Calculated properties

NbMoSSe₃ (P3m1, No. 156), biaxially strained by +1% in the (0001) plane by GFN1-xTB (tight binding) (remark: doubtful: it relaxed to a cell whose proportions differ from the given one's by over 8%) -> volume 19 Å³/atom
CoPdSi₂ (Pmn2₁, No. 31) by MACE-MPA-0 (machine-learned potential) -> volume 13 Å³/atom
titanium disulfide (TiS₂) (Pa3̄, No. 205) by PBE+D3(BJ) -> volume 17 Å³/atom; vs expt.: TiS2 (C2/m): volume 39.12 Å³/atom (diffraction)
SrFe₂ZrO₆ (P4/mmm, No. 123), at p = 3 GPa by LDA -> volume 10 Å³/atom
Zn2SSe (P-4m2), +2.4% biaxial strain in the (110) plane by PET-OMat-S+D3(BJ) (machine-learned potential) -> volume 21 Å³/atom
ordered Ga₀.₅Al₀.₅N (P3m1, No. 156), ordered P3m1 structure with 50% unlike-atom pairs by PET-MAD-S 1.6 (machine-learned potential) -> volume 11 Å³/atom
AuCuSn8 (C222), -1.6% uniaxial strain along [010] by SevenNet-0 (machine-learned potential) -> volume 25 Å³/atom
MgZn₂O₃ (Cm, No. 8) by PBEsol -> volume 12 Å³/atom
SrAl₂ZrO₆ (R32, No. 155), at p = 12 GPa by PBEsol -> volume 10 Å³/atom
Sr₂LaRuO₆ (R3̄, No. 148) by PBE -> volume 15 Å³/atom
tetragonal potassium niobate, uniaxial strain ε = -0.75% along [110] by WC -> volume 13 Å³/atom; vs expt.: unstrained KNbO3 (P4mm): volume 12.98 Å³/atom (diffraction)
Ti₂ZnSn (Pmmm, No. 47) by PBE -> volume 18 Å³/atom
TiNbRh₄ (F4̄3m, No. 216) by MACE-MPA-0 (machine-learned potential) -> volume 16 Å³/atom
In₂AlN₂Sb (Imm2, No. 44) by AM05 -> volume 19 Å³/atom
In₅Bi (R3̄m, No. 166) by PBE -> volume 33 Å³/atom
Zr₄Co₇Ge₆ (Im3̄m, No. 229), biaxially strained by -1.6% in the (001) plane by PBEsol -> volume 14 Å³/atom